2H-tungsten diselenide, +2% equibiaxial strain in (0001) | PET-MAD-S 1.6+D3(BJ) (machine-learned potential) (remark: without LO-TO splitting) | top optical phonon: 305 cm-1; vs experimental value: unstrained WSe2 (P63/mmc): highest zone-centre phonon = 310 cm⁻¹ (resonant Raman scattering)
TiCu2Al (P4mm) | EAM (force field) (remark: doubtful: it relaxed to a cell whose proportions differ from the given one's by over 8%; without LO-TO splitting) | top optical phonon: 263 cm-1
LuNiP (F-43m) | GGA-PBE (remark: without LO-TO splitting) | top optical phonon: 235 cm-1
In2SeS (P6_3mc), under 2 GPa | PBE+D3(BJ) (remark: without LO-TO splitting) | top optical phonon: 282 cm-1
CoPd2NiGe4 (Pm) | MACE-MPA-0 (machine-learned potential) (remark: without LO-TO splitting) | top optical phonon: 242 cm-1
tetragonal tungsten trioxide (P4/nmm), +2% [110] uniaxial strain | GGA-PBE (remark: without LO-TO splitting) | top optical phonon: 985 cm-1
Sc2YN3 (P-3m1) | GGA-PBEsol (remark: without LO-TO splitting) | top optical phonon: 615 cm-1
RuCo3 (C2/m) | PET-OMat-S (machine-learned potential) (remark: without LO-TO splitting) | top optical phonon: 237 cm-1
tetragonal barium titanate, +2% strain along the [100] axis, no transverse cell relaxation | SevenNet-l3i5 (machine-learned potential) (remark: without LO-TO splitting) | top optical phonon: 565 cm-1; vs experimental value: unstrained BaTiO3 (P4mm): highest zone-centre phonon = 515 cm⁻¹ (single crystal, Raman)
Mg2C (dimagnesium carbide) (Fm-3m), -3.6% [001] uniaxial strain | GGA-PBEsol (remark: without LO-TO splitting) | top optical phonon: 434 cm-1
HfPtS4 (P2/m) | MACE-MPA-0+D3(BJ) (machine-learned potential) (remark: without LO-TO splitting) | top optical phonon: 340 cm-1
GeSi3C3Sn (Pmm2) | PET-MAD-S 1.6 (machine-learned potential) (remark: without LO-TO splitting) | top optical phonon: 802 cm-1
In4S3Se3 (R32), -3.6% (10-10) biaxial strain, out-of-plane dimension fixed | PET-MAD-S 1.6 (machine-learned potential) (remark: without LO-TO splitting) | top optical phonon: 337 cm-1
Sr2GaTaO6 (I4/m), -1% uniaxial strain along [001] | GGA-PBEsol (remark: without LO-TO splitting) | top optical phonon: 845 cm-1
Mg2SSe (R-3m), +1.2% equibiaxial strain in (11-20) | PBEsol+D3(BJ) (remark: without LO-TO splitting) | top optical phonon: 356 cm-1
PbGdV2O5 (P4/mmm) | CHGNet 0.3.0 (machine-learned potential) (remark: without LO-TO splitting) | top optical phonon: 359 cm-1
AgAl5Cu (P-6m2) | SevenNet-0 (machine-learned potential) (remark: without LO-TO splitting) | top optical phonon: 312 cm-1
Rh3Si2 (P-3m1), +1% equibiaxial strain in (0001) | GGA-PBEsol (remark: without LO-TO splitting) | top optical phonon: 354 cm-1
TiS2 (titanium disulfide), nanosheet | r²SCAN (remark: without LO-TO splitting) | top optical phonon: 392 cm-1
MgCdNF (P3m1), +3% (0001) biaxial strain, out-of-plane dimension fixed | PET-OMat-S (machine-learned potential) (remark: without LO-TO splitting) | top optical phonon: 530 cm-1
HfTe3 (hafnium tritelluride), nanosheet | r²SCAN (remark: without LO-TO splitting) | top optical phonon: 188 cm-1
RhCo2Ni (P3m1) | PET-OMat-S (machine-learned potential) (remark: without LO-TO splitting) | top optical phonon: 286 cm-1
Ag3Cl2Br (P-6m2), cell parameters taken from Na3Cl2Br | GGA-PBE (remark: without LO-TO splitting) | top optical phonon: 168 cm-1
Li5Cl4Br (I4/mmm) | r²SCAN+rVV10 (remark: without LO-TO splitting) | top optical phonon: 376 cm-1; vs experimental value: LiBr0.2Cl0.8 (alloy, Fm-3m): highest zone-centre phonon = 189 cm⁻¹ (film, 295 K, far-infrared transmission minimum)